Calculated properties

- ZrSnO4 [Cmmm]: GW (G₀W₀@PBE) calculated direct gap E<sub>g</sub>,dir 3.688 eV
- WMoSe<sub>3</sub>Te [#156], -2.25% uniaxial strain along [11-20]: GW (G₀W₀@PBE) (remark: doubtful) calculated direct gap E<sub>g</sub>,dir 1.330 eV
- Ga3Al3P2As4 [P3m1]: GGA-PBEsol calculated direct gap E<sub>g</sub>,dir 0.997 eV
- GeSi5N8 [I-4], at 8 GPa: GFN1-xTB (tight binding) calculated direct gap E<sub>g</sub>,dir 4.434 eV
- platinum disulfide (PtS<sub>2</sub>) [#164], +3% uniaxial strain along [1-100], other dimensions held: optB88-vdW calculated direct gap E<sub>g</sub>,dir 0.709 eV
- ordered Cd<sub>0.75</sub>Zn<sub>0.25</sub>Se [#156], -1.5% biaxial strain in the (0001) plane: TASK calculated direct gap E<sub>g</sub>,dir 2.056 eV
- Li2TaNbO6 [R-3], +1.2% biaxial strain in the (0001) plane: PBEsol0 calculated direct gap E<sub>g</sub>,dir 5.069 eV
- epsilon-FeSi [P213], -1% biaxial strain in the (111) plane: DFT-LDA (remark: doubtful: the gap is so narrow that the bands may be crossed or inverted) calculated direct gap E<sub>g</sub>,dir 0.128 eV; vs expt.: unstrained FeSi (cubic FeSi (B20), P213): smallest direct gap 0.07 eV (single crystal, 7 K, spectroscopic ellipsometry)
- NbReS<sub>2</sub>Se<sub>2</sub> [#8]: DFT-LDA calculated direct gap E<sub>g</sub>,dir 1.225 eV
- ordered Sc<sub>0.5</sub>Al<sub>0.5</sub>N [#123], at 9 GPa: GW (G₀W₀@PBE) calculated direct gap E<sub>g</sub>,dir 1.658 eV
- YAlN<sub>2</sub> [#187]: GW (G₀W₀@PBE) calculated direct gap E<sub>g</sub>,dir 1.387 eV
- NaYC<sub>2</sub>O<sub>6</sub> [#5], -0.8% uniaxial strain along [100]: HSE06@PBE calculated direct gap E<sub>g</sub>,dir 6.832 eV
- InAlO<sub>3</sub> [#194]: GW (G₀W₀@PBEsol) calculated direct gap E<sub>g</sub>,dir 4.448 eV
- Si2GeO6 [C222]: GGA-PBE calculated direct gap E<sub>g</sub>,dir 4.841 eV
- petedunnite (CaZnSi2O6) [C2/c]: PBE0 calculated direct gap E<sub>g</sub>,dir 7.097 eV
- BaSi6N8 [Imm2], +5.4% shear strain between [001] and [010]: HSE06@PBE calculated direct gap E<sub>g</sub>,dir 4.986 eV